Calculated properties

HSE06@PBE gives GeO6Si2 in C222 (+3% biaxial strain in the (010) plane, other dimensions held) a computed smallest direct gap of 6.212 eV.
GW (G0W0 from PBE) gives O5TaV in Cm (on the lattice of TaNbO5) a computed smallest direct gap of 3.421 eV.
HSE gives Al3As4Ga in P3m1 a computed smallest direct gap of 1.985 eV. Experimentally, Ga0.25Al0.75As (alloy, F-43m) has a smallest direct gap of 2.42 eV (300 K, Schottky barrier photoresponse).
DFT-LDA predicts that CdMgO2 in R-3m has a computed smallest direct gap of 1.799 eV.
GGA-PBEsol predicts that a sheet of SnMgO2 has a computed smallest direct gap of 2.372 eV.
rev-vdW-DF2 gives tin(II) oxide in Pmn21 a computed smallest direct gap of 2.069 eV. Experimentally, SnO (P4/nmm) has a smallest direct gap of 2.5 eV.
GW (G0W0 from PBEsol) predicts that WMoS2Se2 in Cm has a computed smallest direct gap of 1.749 eV. Experimentally, WMoS2Se2 (alloy, P63/mmc) has an optical gap of 1.74 eV (nanostructure, UV-Vis absorbance).
PBE0 predicts that As2GaIn in P3m1 has a computed smallest direct gap of 1.139 eV. In the lab, Ga0.5In0.5As (alloy, F-43m) shows a band gap of 0.75 eV.
GW (G0W0 from PBE) predicts that tellurium(VI) oxide in R-3c (-1.5% biaxial strain in the (0001) plane) has a computed smallest direct gap of 2.857 eV.
B3LYP gives ZrSiO4 in F-43m a computed smallest direct gap of 6.670 eV.
SCAN gives Ba2HfO6Zr in P4/mmm (-2.4% biaxial strain in the (110) plane, other dimensions held) a computed smallest direct gap of 4.012 eV.
HSE06@PBE predicts that PbO in Pmn21 (+1.5% biaxial strain in the (010) plane) has a computed smallest direct gap of 2.736 eV. Experiment gives unstrained PbO (P4/nmm) a smallest direct gap of 2.84 eV (300 K, optical absorption).
r²SCAN predicts that BiNa6Sb in P-6m2 (-0.5% uniaxial strain along [1-100]) has a computed smallest direct gap of 0.557 eV.
GGA-PBEsol gives Ge3Si in P-6m2 (+1.5% uniaxial strain along [0001]) (remark: doubtful: the gap is so narrow that the bands may be crossed or inverted) a computed smallest direct gap of 0.328 eV.
GGA-PBEsol gives matlockite ClFPb (at 2 GPa) a computed smallest direct gap of 3.395 eV. In experiments on ClFPb (P4/nmm) at ambient pressure, the band gap is 5.2 eV (single crystal, reflection spectroscopy).
GGA-PBE gives layered lithium niobite a computed smallest direct gap of 1.661 eV.
HSE predicts that Al3N4Y in Pm-3m has a computed smallest direct gap of 2.673 eV.
PBE0@PBE predicts that Bi2Cl8Hg3S2 in C2/m (-3% biaxial strain in the (001) plane) has a computed smallest direct gap of 5.028 eV. As measured, unstrained Bi2Cl8Hg3S2 (C2/m) has a band gap of 3.26 eV (optical measurement).
revPBE+D3(BJ) predicts that magnesium metagermanate in C2/m (on the lattice of MgSiO3) has a computed smallest direct gap of 3.218 eV. When unstrained MgGeO3 (Pbca) is measured, the optical gap is 5.68 eV (polycrystal, 295 K, diffuse reflectance).
PBE0@PBE predicts that trigonal caesium antimony chloride in P321 (-2.25% biaxial strain in the (11-20) plane, other dimensions held) has a computed smallest direct gap of 3.732 eV. Experimentally, unstrained Cs3Sb2Cl9 (orthorhombic beta phase, Pnma) has an optical gap of 2.86 eV (UV-vis absorption).
GW (G0W0 from PBE) predicts that H4Li3Na in Pmmm (+1.5% biaxial strain in the (100) plane, other dimensions held) has a computed smallest direct gap of 5.459 eV.
HSE06@PBE gives AlInO3 in R32 (+2.25% uniaxial strain along [0001], other dimensions held) a computed smallest direct gap of 4.346 eV.
PBE0 gives antiperovskite Ca3PbO in Pm-3m a computed smallest direct gap of 0.823 eV.
GGA-PBE gives SrAl2HfO6 in R32 (at 12 GPa) a computed smallest direct gap of 4.057 eV.